Computed values

SrCaW2O8 in I-4 by DFT (PBEsol) (remark: doubtful: it includes the strain energy of another functional's geometry) -> formation energy per atom -2.69 eV atom⁻¹
Sr2Ca2SiGe in Pmn21, (100) surface, 9.8 Å film by MS2 -> valence band maximum below the vacuum level 2.89 eV
NiAuSn8 in C222 by SevenNet-0 (machine-learned potential) -> wavenumber of the lowest-lying optical phonon at the Brillouin zone centre (negative if imaginary) 27.13 1/cm
Co2C in Pnnm, (100) surface, 8.6 Å film by DFT-LDA (remark: doubtful: it includes the strain energy of another functional's geometry) -> E_surf 2.97 J/m^2
Cl1 P1 Pb1 Sn1 in R3m, No. 160, Se replacing P, site fraction 1/7 by r2SCAN+rVV10 (remark: doubtful: it includes the strain energy of another functional's geometry) -> ΔE_sub -0.42 eV
KH in Fm-3m by DFT (PBEsol) -> lattice parameter along the a axis 5.573 Å, ρ 1.540 g/cm³, mean nearest-neighbour (NN) spacing 2.786 Å, shortest interatomic contact 2.786 Å [experiment: a = 5.704 Å (293 K, synchrotron powder XRD), density = 1.43 g/cm³ (rock salt, X-ray density)]
S1 Se1 W1 in P-6m2, No. 187, Sb replacing S (site 1 of 2), site fraction 1/12 by DFT (PBE) (remark: doubtful: it includes the strain energy of another functional's geometry) -> ΔE_sub 2.75 eV
Se1 Te1 Ti1 in P-6m2, No. 187, Sb replacing Te, site fraction 1/8 by r2SCAN meta-GGA (remark: doubtful: it includes the strain energy of another functional's geometry) -> ΔE_sub 1.41 eV
L12 TaCo3 in Pm-3m, No. 221, neutral antisite Co on the Ta sublattice, 32-atom simulation cell by DFT (PBEsol) -> total magnetic moment per cell 17.32 μB, highest spin moment of any atom 1.889 μB
Al4 Mg1 O8 Zn1 in F-43m, No. 216, neutral H interstitial defect, 28-atom simulation cell by HSE06@PBE -> theoretical E_LUMO − E_HOMO 2.454 eV, total magnetic moment per cell 1 μB, highest spin moment of any atom 0.215 μB
Mg2SSe in P3m1 by HSE06@PBE -> theoretical smallest valence-to-conduction band gap at the same k-point 3.677 eV
zinc-blende CuCl in F-43m, No. 216, (110)-oriented surface, d_slab = 17.3 Å by HSEsol (remark: doubtful: the cells may differ in a second way, such as a distortion that only some of them made, so their differences needn't come from the stated change) -> conduction band minimum below the vacuum level 3.71 eV
Ge3 Se1 Sn1 Te3 in P1, No. 1, neutral vacant Ge site (site 3 of 3), (001) biaxial strain ε = -1% (indexed on the ordered crystal's axes), 32 atoms per cell, elemental reference states by DFT (PBE) (remark: doubtful) -> defect formation energy 0.23 eV
In3PAsSb in Imm2, (010) surface, 8.9 Å film by DFT (PBEsol) -> conduction band minimum below the vacuum level 4.13 eV
ordered Ta0.5Nb0.5S4 in P422, No. 89, Se replacing S, x_Se = 6.25% by r2SCAN meta-GGA -> N(E) within ~0.4 eV of EF 0.219 states/eV per atom
Co1 Ir2 Pd1 Si8 in Cmmm, No. 65 by AM05 -> N(E) within ~0.4 eV of EF 0.258 states/eV per atom
SnGe in P63mc, neutral Ge-on-Sn antisite, 36-atom cell by DFT (PBEsol) -> average outward breathing displacement of the defect's nearest neighbours -0.134 Å, displacement d_max of the most displaced host atom 0.142 Å
Hf1 S1 Se1 in P-3m1, No. 164, I replacing S, site fraction 1/8 by PBE+D3(BJ) (remark: doubtful) -> total magnetic moment per cell 0.469 μB, highest spin moment of any atom 0.080 μB
Al1 As1 In1 P1 in R3m, No. 160, (11-20)-oriented surface, d_slab = 8.1 Å by PBE+rVV10L -> theoretical smallest valence-to-conduction band gap at the same k-point 1.627 eV
Al1 Co6 Nb1 in P4/mmm, No. 123, neutral antisite Al on the Nb sublattice, 32-atom simulation cell by DFT-LDA (remark: doubtful) -> total magnetic moment per cell 6.942 μB
Al1 In2 P3 in P-3m1, No. 164, neutral antisite In on the P sublattice (next to 6 In), 24-atom simulation cell by DFT (PBEsol) -> N(E) within ~0.4 eV of EF 0.332 states/eV per atom
Pt1 Sn4 in Ccce, No. 68 by DFT (PBEsol) -> lattice parameter along the a axis 6.416 Å, b 11.34 Å, lattice parameter c 6.410 Å, ρ 9.541 g/cm³, mean nearest-neighbour (NN) spacing 2.784 Å, shortest interatomic contact 2.784 Å [experiment: a = 6.419 Å (298 K, Bond X-ray diffractometry, on the paper's own axes)]
C3 Ta2 Zr1 in P2_1/m, No. 11, (100)-oriented surface, d_slab = 16.6 Å by DFT (PBEsol) -> N(E) within ~0.2 eV of EF 0.302 states/eV per atom
wurtzite ZnO in P63mc, (10-10) surface, 5.7 Å film by HSE06@PBE -> theoretical smallest valence-to-conduction band gap at the same k-point 2.955 eV [experiment: bulk ZnO (hexagonal, P63mc): band gap = 3.3 eV]
C3 Nb4 Ta2 in C2/m, No. 12, (110)-oriented surface, d_slab = 5.9 Å by DFT-LDA -> mean nearest-neighbour (NN) spacing 2.083 Å, extent of the slab's atomic coordinates along the surface normal 4.879 Å, shortest interatomic contact 2.034 Å
Cs4 F1 H1 I2 in Cmmm, No. 65 by GW (G₀W₀@PBE) -> theoretical E_gap 4.90 eV
MnP-type PdSi in Pnma, (100) surface, 5.6 Å film by PW91 -> E_vac − EF 4.94 eV
Al2 Cd1 in Immm, No. 71, (100)-oriented surface, d_slab = 4.3 Å by DFT (PBEsol) -> mean nearest-neighbour (NN) spacing 2.901 Å, extent of the slab's atomic coordinates along the surface normal 3.033 Å, shortest interatomic contact 2.829 Å
O2 Sn1 in P3_221, No. 154 by PET-OMat-S+D3(BJ) (machine-learned potential) -> cell volume per atom 16.3 Å³ per atom [experiment: O2 Sn1 (P42/mnm): volume = 11.91 Å³/atom (diffraction)]
Au3Cu in Pm-3m, (111) surface, 6.9 Å film by DFT (PBEsol) -> E_vac − EF 5.25 eV
cerussite (PbCO3) in Pnma, No. 62, (010)-oriented surface, d_slab = 7.7 Å by DFT (PBEsol) -> valence band maximum below the vacuum level 6.85 eV
Ga2AlAs3 in Imm2, (010) surface, 6.0 Å film by r2SCAN meta-GGA -> valence band maximum below the vacuum level 5.50 eV